Calculated properties

At the r2SCAN level, a sheet of Ta3CrSe8 shows a computed band gap of 0.00 eV.
At the PBE level, Li2MnV3O8 in P63mc (remark: doubtful: the gap is so narrow that the bands may be crossed or inverted) shows a computed band gap of 0.12 eV.
According to r2SCAN, MgSi2 in R-3m (uniaxially strained by +1.6% along [0001], zero transverse strain) has a computed band gap of 0.00 eV.
At the HSE06@PBE level, Ba3B2As4 in P212121 ((010) in-plane biaxial strain of +1%) shows a computed band gap of 2.01 eV.
At the PBEsol level, ZrMoCN in P3m1 (uniaxial strain ε = -3% along [0001]) shows a computed band gap of 0.00 eV.
At the r2SCAN level, HfTa4C5 in R-3m ((0001) in-plane biaxial strain of +0.5%) shows a computed band gap of 0.00 eV.
At the PBEsol+D3(BJ) level, alpha-Ga2O3 shows a computed band gap of 2.33 eV. Experimentally, Ga2O3 (R-3c) has a band gap of 5.1 eV (α, corundum).
At the rev-vdW-DF2 level, VIrSi2 in Pmc21 (-3% biaxial strain in the (001) plane, other dimensions held) shows a computed band gap of 0.00 eV.
According to PBEsol, TaWCo6 in P-6m2 (uniaxial strain ε = -1.2% along [11-20]) has a computed band gap of 0.00 eV.
At the PBE level, Ag3Bi2AsSe6 in P-3m1 shows a computed band gap of 0.00 eV.
According to r2SCAN, Sc2AlN3 in Immm (+1.5% biaxial strain in the (001) plane) has a computed band gap of 0.94 eV.
At the HSE06@PBE level, α-GaN shows a computed band gap of 3.21 eV. In experiments on it, the band gap is 3.3 eV (298 K).
At the PBE+D3 level, HgAl5 in P2/m shows a computed band gap of 0.00 eV.
According to HSE06@PBE, Bi3SbSe3Te3 in Cm (ε_biax = +3% in the (001) plane, all other strains zero) has a computed band gap of 0.90 eV.
At the PBEsol level, Bi3GaO6 in R3 shows a computed band gap of 2.18 eV.
At the HSE03 level, AgMnO2 in P63/mmc shows a computed band gap of 0.00 eV. In the lab, AgMnO2 (C2/m) shows a band gap of 1.43 eV (powder, indirect optical transition).